Simulation summary

At the PBE+D3(BJ) level, AlBiO₃ in R3̄ (+1.2% isotropic strain within the (0001) plane) shows an energy difference ΔE with respect to the unstrained lattice of 2.592 meV/atom and an average in-plane normal stress (+ tensile, − compressive) of 2.609 GPa.

According to GGA-PBEsol, CrMo3N2 in C2/m (on the lattice of WMo3N2) (remark: doubtful) has an average DOS within approximately ±0.4 eV of the Fermi level of 0.744 states/eV per atom.

At the rVV10 level, cubic nickel oxide (remark: not the ground state) shows a ΔE_f of -0.70 eV atom⁻¹. Measurements on NiO (Fm-3m) find a formation enthalpy of -240 kJ/mol (rock salt).

According to LDA+U, CdCrF₄ in I4/mcm (+4.5% shear deformation between [110] and [001]) has a maximum site-projected spin moment of 3.764 μ_B.

At the PET-MAD-S 1.6 (machine-learned potential) level, NaZrAl4 in Pm shows a lowest optical-branch frequency at the BZ center (negative for an imaginary mode) of 69.51 1/cm.

At the GGA-PBEsol level, orthorhombic magnesium silicon nitride (+1.2% isotropic strain within the (010) plane) shows an a-axis lattice constant of 5.339 Å, a b lattice parameter of 6.407 Å, a lattice parameter c of 5.054 Å, a mass density of 3.089 g/cc, a mean distance to the closest neighbouring atom of 1.832 Å and a shortest bond length from Si to its first coordination sphere of 1.742 Å. Experiment gives MgSiN2 (Pna21) a = 5.271, b = 6.469, c = 4.984 Å (10 K, time-of-flight neutron powder diffraction, on the paper's own axes). Experiment gives unstrained MgSiN2 (Pna21) a density of 3140 kg/m³ (ceramic, 300 K).

At the rVV10 level, CdSn5Se6 in Cmm2 shows an a-axis lattice constant of 7.594 Å, a b lattice parameter of 22.29 Å, a lattice parameter c of 4.097 Å, a mass density of 5.650 g/cc, a mean distance to the closest neighbouring atom of 2.899 Å and a shortest bond length from Cd to its first coordination sphere of 2.733 Å.

According to GGA-PBEsol, Ge₅C₃ in P4̄3m (uniaxially strained by +2% along [001]) has an average volume per atom of 14.4 Å³ per atom.